Calculations on CaCd$_{5}$ [P6/mmm, hexagonal] with DFT (PBEsol) yield a ρ$_{0λ}$ along c of 13.03 10⁻¹⁶ Ω m².
Calculations on L21 TiCu$_{2}$Al (uniaxially strained by +3% along [110], zero transverse strain) with DFT (PBEsol) yield a lowest optical phonon frequency at Γ (imaginary shown as negative) of 122.5 cm-1.
With DFT-LDA, we obtain for LiO2Cl [Cmcm] (at 2 GPa) a cell volume per atom of 11.6 Å³/atom. Experimentally, LiO2Cl (P42/ncm) at ambient pressure has a volume of 14.35 Å³/atom (293 K, diffraction).
Calculations on ordered Ti$_{0.2}$Zr$_{0.8}$ [R$\bar{3}$m, rhombohedral] with MACE-MPA-0 (machine-learned potential) yield a lowest optical phonon frequency at Γ (imaginary shown as negative) of -48.65 cm-1.
Calculations on Y$_{2}$Rh [R$\bar{3}$m, rhombohedral] (keeping the La$_{2}$Rh lattice) with DFT (PBEsol) yield a lowest optical phonon frequency at Γ (imaginary shown as negative) of 122.6 cm-1.
With r2SCAN meta-GGA, we obtain for K$_{4}$Br$_{2}$IClF$_{4}$ [Amm2, orthorhombic] an E$_{f}$ of -2.02 eV atom⁻¹.
Calculations on LaBi$_{2}$Sb [C2/m, monoclinic] with SOGGA11 yield a DOS near E$_{F}$ (about ±0.4 eV) of 0.546 states/eV per atom.
With r2SCAN+rVV10, we obtain for Zr$_{2}$Sn$_{2}$PtS$_{10}$ [P$\bar{3}$m1, trigonal] a lowest optical phonon frequency at Γ (imaginary shown as negative) of 15.53 cm-1.
Calculations on ZrMoCN [P-6] with DFT (PBEsol) (remark: without LO-TO splitting) yield a top zone-centre optical mode of 815 cm-1.
Calculations on V$_{3}$PtN [Pm$\bar{3}$m, cubic] with SevenNet-0 (machine-learned potential) yield an E$_{f}$ of -0.79 eV atom⁻¹.
Calculations on Ti$_{2}$ZrNi$_{4}$Sb$_{4}$ [I$\bar{4}$2m, tetragonal] ([100], [001] shear strain component = +1.5%) with PET-OMat-S (machine-learned potential) (remark: without LO-TO splitting) yield a top zone-centre optical mode of 262 cm-1.
With MACE-MPA-0 (machine-learned potential), we obtain for LiSrZnF$_{6}$ [P312, trigonal] (remark: without LO-TO splitting) a top zone-centre optical mode of 403 cm-1.